First-principles data

* L12 Fe3Ga (#221): MACE-MPA-0 (machine-learned potential) volume 12.3 Å³/atom; vs measured: volume = 12.67 Å³/atom (diffraction)
* Li2Sb2O3Te3 (#146), uniaxially strained by -3% along [0001]: PET-OMat-S (machine-learned potential) volume 21.2 Å³/atom
* SnGe3O8 (Cmmm), -1.2% uniaxial strain along [010]: rigid-ion Morse (force field) volume 9.9 Å³/atom
* Ge2ZrHfO6 (#123): GGA-PBE volume 13.9 Å³/atom
* Ga5P2As3 (Cm), +3% uniaxial strain along [100]: GGA-PBEsol volume 22.0 Å³/atom
* FeTaS4 (#187), +1.5% (0001) biaxial strain: rev-vdW-DF2 volume 18.1 Å³/atom
* Hf4MoN5 (#166): GGA-PBE volume 11.5 Å³/atom
* tetragonal La2CoO4 (I4/mmm), +1% uniaxial strain along [100]: GGA-PBE volume 13.5 Å³/atom; vs measured: unstrained La2CoO4 (Cmce): volume = 13.50 Å³/atom (diffraction)
* SnSiTe (P4/nmm), +0.8% biaxial strain in the (001) plane: r2SCAN+rVV10 volume 25.2 Å³/atom
* wurtzite CdSe (#186), uniaxially strained by +1.5% along [11-20]: LDA volume 27.4 Å³/atom; vs measured: unstrained CdSe (P63mc): volume = 28.05 Å³/atom (diffraction)
* In2GaAlO6 (#187), uniaxially strained by +0.8% along [0001]: MACE-MPA-0+D3(BJ) (machine-learned potential) volume 11.5 Å³/atom
* Si8C3Ge5 (Pm), at 4 GPa: GGA-PBEsol volume 16.4 Å³/atom
* Zr3Ag (#221), -0.5% (001) biaxial strain: EAM (force field) volume 21.9 Å³/atom; vs measured: unstrained Zr3Ag (P4/mmm): volume = 20.78 Å³/atom (diffraction)
* La4NiCd (#216): GGA-PBE volume 29.8 Å³/atom
* Ca2P (#166): LDA volume 32.1 Å³/atom
* TlPbI3 (#221), P = 6 GPa: GGA-PBE volume 40.5 Å³/atom; vs measured: TlPbI3 (Cmcm) at ambient pressure: volume = 40.81 Å³/atom (diffraction)